First-principles data

1. BeGaSiP3 (I-42d): r2SCAN+rVV10 calculated density 3.12 g/cm^3, ΔE vs. competing phases 16 meV per atom, atomisation energy per atom 4.19 eV atom⁻¹
2. HgPt2Se3 (P-3m1): r2SCAN mean atomic volume 21.5 Å^3/atom [experimental value: HgPt2Se3 (C2/m): volume 23.82 Å³/atom (diffraction)]
3. PbCd5O2(OH)6F4 (P1): r2SCAN+rVV10 mean atomic volume 11.1 Å^3/atom
4. lithium strontium chromium selenide (Li2SrCr2Se5) (P1): r2SCAN mean atomic volume 21.4 Å^3/atom
5. Sr-Mg-In compound SrMg3In (I4mm): r2SCAN magnetic moment per atom 0.00 Bohr magnetons per atom
6. Nb-Mn compound Nb2Mn (I4/mmm): anisotropic Eliashberg theory in r2SCAN superconducting transition temperature from anisotropic Eliashberg theory with the r2SCAN functional 0.0 K
7. scandium iridium oxide (Sc2IrO6) (P-31m): HSE06 calculated energy gap 1.13 eV
8. ordered Hf0.5Zr1.5C (P4332): r2SCAN formation energy -0.75 eV atom⁻¹
9. CaMn2F6 (I4/mmm): r2SCAN+U calculated density 4.01 g/cm^3
10. lead manganese fluoride (PbMn2F6) (Pmn21), (110)-oriented surface: r2SCAN+U surface energy γ 0.43 J m-2
11. lanthanum bismuth tin sulfide (LaBiSnS5) (P21/m): r2SCAN+rVV10 calculated energy gap 0.80 eV
12. copper magnesium cobalt oxide (CuMgCoO3) (P21/m): r2SCAN+U calculated density 5.55 g/cm^3, ΔE vs. competing phases 45 meV per atom